formula  space group  case  method  result  experimental value
Al2WO6  P-31m, trigonal  -  r²SCAN+D3(BJ)-ATM  lowest zone-centre optic mode frequency (negative when imaginary) 265.7 cm-1; ε∞ (isotropic average) 4.833; static refractive index n(0) averaged over directions 2.198; ne − no 0.157  -
delafossite copper aluminum oxide  R-3m, rhombohedral  (10-10) plane strained biaxially by +3%  PBEsol  V/N 10.4 A^3/atom  unstrained CuAlO2 (R-3m): volume = 10.04 Å³/atom (diffraction)